Task: estimate the r2SCAN meta-GGA result for Tl3Mg in P63/mmc (-3% uniaxial strain along [11-20]) (remark: doubtful).
Answer: density of states N(E) averaged over approximately E_F ± 0.2 eV 0.441 states/eV per atom

Task: estimate the rev-vdW-DF2 result for NbSi3C2Ge2 in Amm2, #38.
Answer: density of states N(E) averaged over approximately E_F ± 0.2 eV 0.325 states/eV per atom

Q: What does DFT (PBEsol) give for PtAgCuIn in Pmmm, #47?
A: The density of states N(E) averaged over approximately E_F ± 0.2 eV is 0.378 states/eV per atom and the mean magnitude of the group velocity on the Fermi surface is 7.802 10⁵ m/s.

Q: What does DFT (PBE) give for HfRu2N3 in P-3m1, #164?
A: The density of states N(E) averaged over approximately E_F ± 0.2 eV is 0.648 states/eV per atom.

Q: What does SCAN give for ZrTiPd2Si4 in Pm (-1% biaxial strain in the (100) plane)?
A: The density of states N(E) averaged over approximately E_F ± 0.2 eV is 0.280 states/eV per atom.

Task: estimate the DFT (PBE) result for a sheet of FeCoTe2 (+2.25% biaxial strain in its plane) (remark: doubtful).
Answer: density of states N(E) averaged over approximately E_F ± 0.2 eV 0.577 states/eV per atom

Task: estimate the DFT-LDA result for VFe in Pm-3m, #221.
Answer: density of states N(E) averaged over approximately E_F ± 0.2 eV 1.508 states/eV per atom, mean magnitude of the group velocity on the Fermi surface 2.585 10⁵ m/s, spin polarization around the Fermi energy 58.46 % and maximum local spin moment 0.740 μ_B
Experiment gives VFe (Pm-3m) an ordered moment of 1.14 μB (CsCl type, ordered, for Fe, approximate, derived from sublattice moments of 80% ordered sample).

Task: estimate the WC result for Fe3Pt in R-3m.
Answer: density of states N(E) averaged over approximately E_F ± 0.2 eV 0.767 states/eV per atom, mean magnitude of the group velocity on the Fermi surface 4.000 10⁵ m/s, spin polarization around the Fermi energy -39.39 % and maximum local spin moment 2.661 μ_B
Measurements on Fe3Pt (Pm-3m) find an ordered moment of 2.7 μB (for Fe).

Task: estimate the MS2 result for Hf3Mo3Sn2 in R32, #155 ((11-20) biaxial strain, ε = +2.4%).
Answer: density of states N(E) averaged over approximately E_F ± 0.2 eV 0.977 states/eV per atom

Q: What does DFT (PBE) give for perovskite-type Mn4C (same cell size and shape as Mn4N) (remark: doubtful)?
A: The density of states N(E) averaged over approximately E_F ± 0.2 eV is 0.767 states/eV per atom, the spin polarization around the Fermi energy is 44.05 %, the arithmetic mean of the Voigt and Reuss shear moduli is 159.0 GPa, the polycrystalline Young's modulus (Hill) is 387.0 GPa, the elastic stiffness coefficient c11 is 522.5 GPa and the elastic stiffness coefficient c12 is 80.74 GPa.

Q: What does DFT (PBEsol) give for AgGa in Pm-3m?
A: The density of states N(E) averaged over approximately E_F ± 0.2 eV is 0.359 states/eV per atom and the mean magnitude of the group velocity on the Fermi surface is 11.54 10⁵ m/s.

Q: What does DFT (PBEsol) give for Fe2PBr in R-3m (at 6 GPa) (remark: doubtful)?
A: The density of states N(E) averaged over approximately E_F ± 0.2 eV is 0.495 states/eV per atom and the spin polarization around the Fermi energy is -58.77 %.